Simulation summary

RbSbS2 [P-1], As-for-S substitution (site 3 of 4), 1 in 16 by TASK -> net spin magnetic moment per cell 1 Bohr magnetons, highest spin magnetic moment among all atomic sites 0.405 Bohr magnetons
Hg4Zn2Se3Te3 [Pm], Bi substituting for Te (next to 4 Hg), 1 in 6 by PBEsol (remark: doubtful: the moment doesn't fit the electron count, so bands are partly filled on this k-mesh) -> net spin magnetic moment per cell 0.629 Bohr magnetons, highest spin magnetic moment among all atomic sites 0.126 Bohr magnetons
La2HfO5 [C2/c], neutral Hf interstitial, 48-atom cell by PBEsol -> net spin magnetic moment per cell 2 Bohr magnetons
β-mercury sulfide, Nb-for-Hg substitution, 1 in 16 by PBEsol (remark: doubtful: the moment doesn't fit the electron count, so bands are partly filled on this k-mesh) -> net spin magnetic moment per cell 1.963 Bohr magnetons, highest spin magnetic moment among all atomic sites 0.905 Bohr magnetons
H6AsNO4 [I-42d], Si-for-As substitution, 1 in 4 by TASK -> net spin magnetic moment per cell 1 Bohr magnetons
Ag2MnGeS4 [I-4], P-for-S substitution, 1 in 16 by PBEsol -> net spin magnetic moment per cell 1 Bohr magnetons, highest spin magnetic moment among all atomic sites 3.973 Bohr magnetons
LiTi3O6 [R3], neutral Ti vacancy defect (site 2 of 3), 40-atom cell by mBEEF -> net spin magnetic moment per cell 0.000 Bohr magnetons, highest spin magnetic moment among all atomic sites 0.000 Bohr magnetons
nickel pyrovanadate (Ni2V2O7) [C2] by PBEsol -> net spin magnetic moment per cell 12 Bohr magnetons, highest spin magnetic moment among all atomic sites 1.486 Bohr magnetons
wurtzite indium arsenide, Ta-for-In substitution, 4.17% Ta by AM05 (remark: doubtful: the moment doesn't fit the electron count, so bands are partly filled on this k-mesh) -> net spin magnetic moment per cell 1.75 Bohr magnetons, highest spin magnetic moment among all atomic sites 1.096 Bohr magnetons
ScTiIrNi [F-43m], Co substituting for Ni, 1 in 8 by PBEsol (remark: doubtful) -> net spin magnetic moment per cell 0.421 Bohr magnetons
zinc metasilicate ilmenite, Co-for-Zn substitution, 1 in 8 by r2SCAN+rVV10 -> net spin magnetic moment per cell 3 Bohr magnetons, highest spin magnetic moment among all atomic sites 2.600 Bohr magnetons
fergusonite yttrium tantalate [C2/c], Sc-for-Ta substitution, 1 in 4 by PBEsol+U -> net spin magnetic moment per cell 2 Bohr magnetons, highest spin magnetic moment among all atomic sites 0.575 Bohr magnetons
ZrTi3O8 [P-4m2], neutral Ti interstitial, 48-atom cell by vdW-DF-cx (remark: doubtful: the moment doesn't fit the electron count, so bands are partly filled on this k-mesh) -> net spin magnetic moment per cell 1.168 Bohr magnetons, highest spin magnetic moment among all atomic sites 0.189 Bohr magnetons
Bi2Fe4O9 [Pmc21] by r2SCAN -> net spin magnetic moment per cell 40 Bohr magnetons, highest spin magnetic moment among all atomic sites 4.079 Bohr magnetons; vs experimental value: Bi2Fe4O9 (Pbam): ordered moment = 3.73 μB (single crystal, for Fe, 15 K, single-crystal neutron diffraction)
tavorite-type LiFeSO4F, neutral Fe vacancy defect (site 1 of 2), 32-atom cell by PBEsol (remark: doubtful: the moment doesn't fit the electron count, so bands are partly filled on this k-mesh) -> net spin magnetic moment per cell 4.847 Bohr magnetons, highest spin magnetic moment among all atomic sites 3.731 Bohr magnetons
chalcopyrite CdSnP2 [I-42d], Mo substituting for Sn, 1 in 8 by r2SCAN -> net spin magnetic moment per cell 2 Bohr magnetons, highest spin magnetic moment among all atomic sites 1.220 Bohr magnetons